Compound; Space group; measured; Theory; Remark; Formation energy [eV/atom]
NiCuAl; F-43m; -; PET-OMat-S (machine-learned potential); -; 0.0
Sr3HfMn2O9; P4/mmm; -; LAK; "not the ground state; doubtful: it includes the strain energy of another functional's geometry"; -2.9
Ti2CS MAX phase; -; -; PET-OMAD-S (machine-learned potential); -; -1.4
Ga2AlAs3; Cm; -; r²SCAN; doubtful: it includes the strain energy of another functional's geometry; -0.5
InGaN2; P3m1; -; GGA-PBEsol; -; -0.2
MgO; Pm-3n; MgO (Fm-3m): formation enthalpy = -601.7 kJ/mol (298 K, Kubaschewski thermochemical tables); DFT-LDA; -; -2.8
WMoO6; Cmm2; -; GGA-PBEsol; -; -2.1
TaNbCo6; P4/mmm; -; GGA-PBE; -; -0.2